DFT results

Sc8As3Te4S in R-3m, rhombohedral, neutral H at an interstitial site, supercell size: 32 atoms by HSE06 => electronic DOS in a window of about ±0.4 eV centered on the Fermi energy 0.335 states/eV per atom
Zr7C2N5 in C2/m by r2SCAN => length of lattice vector a 5.667 angstrom, unit-cell edge length b 3.272 angstrom, cell parameter along the c axis 18.77 angstrom
skippenite (Bi2Se2Te) in R-3m, Mo substituting for Bi, 1 in 14 by mTASK => calculated largest gap near E_F 1.299 eV, calculated E_LUMO − E_HOMO 1.299 eV; vs observed: undoped Bi2Se2Te (alloy, R-3m): band gap = 0.25 eV (ARPES at 10-80 K)
CaCdI4 in C2/m, sheet, 2 layers by rVV10 => electron affinity χ 4.4 eV
ordered Cd0.5Hg0.5S, (100) film, ~10 Å thick ({110} of the parent cubic lattice), outermost S replaced by Se by sX-LDA => calculated band gap 1.5 eV
MnAlTe4 in P2/m, monoclinic, sheet, 2 monolayers by optB88-vdW => spin polarisation near the Fermi level 10.88 %, largest local spin magnetic moment μ_spin 3.066 μB
BaYIn2 in P4/mmm, (110) surface, 5.5 Å film by GAM => work function Φ 3.0 eV
TiPt4Se10 in P-3m1, trigonal, Bi substituting for Pt (site 1 of 2), sublattice concentration 1/12 by HISS => electronic DOS in a window of about ±0.4 eV centered on the Fermi energy 0.125 states/eV per atom
zinc-blende ZnSe, Ag substituting for Zn, sublattice concentration 1/16 by HSE06 => calculated largest gap near E_F 2.099 eV, calculated E_LUMO − E_HOMO 0.000 eV; vs observed: undoped ZnSe (F-43m): band gap = 2.58 eV (298 K, direct)
V9Se8 in P1, triclinic, Cl substituting for Se (site 2 of 8), sublattice concentration 1/16 by r2SCAN => substitutional energy 0.7 eV
Ruddlesden-Popper Sr2TiO4 in I4/mmm, tetragonal, Ca substituting for Sr, sublattice concentration 1/10 by r2SCAN => length of lattice vector a 3.887 angstrom, cell parameter along the c axis 12.55 angstrom, ⟨d_NN⟩ (dopant site, 9-fold coordination) 2.647 angstrom, atomic volume change ΔΩ/Ω_0 -0.855 %
MnSnS4, neutral vacant Sn site in a sheet, 36-atom supercell, elemental reference states by HSE06 => ΔE_f 2.9 eV
Mo3Cr in P4/mmm, tetragonal, (110) surface, 6.5 Å slab by vdW-DF3-opt2 (remark: doubtful) => electronic DOS in a window of about ±0.2 eV centered on the Fermi energy 0.945 states/eV per atom
Mg2C3 in C2/m, Cd substituting for Mg, 1 in 24 by AM05 (remark: doubtful: it includes the strain energy of another functional's geometry) => substitutional energy 2.0 eV
HfBi2 in P4/nmm, tetragonal by r2SCAN+SOC => V/N 27 A^3/atom
TiCuSb in I4/mmm, (001) surface, 13.4 Å film by PBEsol+DMFT => largest screened d-shell local moment in the paramagnetic phase 0.432 μB, largest equal-time local magnetic moment of any d shell 1.709 μB, effective mass enhancement 1.326
Au3SnBiSb in Cmcm, orthorhombic by PBEsol => electronic DOS in a window of about ±0.4 eV centered on the Fermi energy 0.438 states/eV per atom, Hill-averaged shear modulus G_H 18.64 GPa, Young's modulus (Voigt–Reuss–Hill average) 52.20 GPa, highest zone-center phonon frequency of the computed cell 129.8 cm^-1, Poisson's ratio (Hill) 0.401, v_L (polycrystal) 3.023 km/s
ordered Hf0.4Zr0.6S1.4Se0.6 in Cm, monoclinic, sheet, thickness 1 layer by r2SCAN+D3(BJ) => E_vac − E_VBM 6.3 eV
Hf6ZrN7 in C2/m, O substituting for N (site 3 of 4), 1 in 21 by HSE03 => electronic DOS in a window of about ±0.4 eV centered on the Fermi energy 0.277 states/eV per atom
SrZnGa in P63/mmc, hexagonal, (11-20) surface, 9.1 Å slab by HSE06 => work function Φ 3.4 eV
MgY4In3 in I4/mmm, tetragonal, (100) surface, 13.1 Å slab by r2SCAN => electronic DOS in a window of about ±0.2 eV centered on the Fermi energy 0.796 states/eV per atom
BaAg3In4 in P4/mmm, tetragonal by PBEsol+D3(BJ) => electronic DOS in a window of about ±0.4 eV centered on the Fermi energy 0.444 states/eV per atom
ordered Hf0.5Ti3.5AlN3 in P3m1, trigonal, C substituting for N (site 2 of 6), C doping level: 4.17% by r2SCAN => largest local spin magnetic moment μ_spin 0.071 μB
CaRh2GaSi in I4mm, tetragonal, (100) surface, 4.1 Å slab by PBEsol => specific surface energy 1.7 J/m2
Y4Sn3 in I-43d by HSE06 => electronic DOS in a window of about ±0.4 eV centered on the Fermi energy 0.421 states/eV per atom
LiMgLa2Rh2Si4 in C222, orthorhombic by r2SCAN => compression modulus 105 GPa
SrRuTeO6 in P312, trigonal, N substituting for O, sublattice concentration 1/18 by r2SCAN => M_tot per cell 5 μB, largest local spin magnetic moment μ_spin 1.377 μB
Ir2S3 in Pbcn by r2SCAN-L (remark: doubtful: it includes the strain energy of another functional's geometry) => formation energy per atom -0.5 eV/atom; vs observed: formation enthalpy = -0.506 eV/atom (298 K)
ScRh2Si in I4/mmm, tetragonal, (100) surface, 4.1 Å slab by PBEsol => electronic DOS in a window of about ±0.2 eV centered on the Fermi energy 0.561 states/eV per atom
FeB-type HfSi, neutral vacant Si site, supercell size: 32 atoms by PBEsol => electronic DOS in a window of about ±0.4 eV centered on the Fermi energy 0.408 states/eV per atom
PtAg3 in R-3m, (11-20) surface, 8.4 Å film by PBEsol => work function Φ 4.4 eV
Y2Ir3Ga in P63/mmc, hexagonal by r2SCAN => length of lattice vector a 5.531 angstrom, cell parameter along the c axis 8.074 angstrom